low cristobalite (SiO2), (100) surface plane, 10.2 Å thin film by PBE0@PBE → calculated VBM–CBM gap 4.9 eV; vs experiment: SiO2 (P3221): optical gap 8.5 eV (the onset of absorption, not the exciton's peak, at 80 K, by optical absorption, on a single crystal)
HgTe (I-4m2), (100) surface plane, 14.7 Å thin film by r2SCAN+rVV10 → calculated VBM–CBM gap 0.0 eV; vs experiment: bulk HgTe (phase not stated): band gap 0.0 eV (zero-gap material)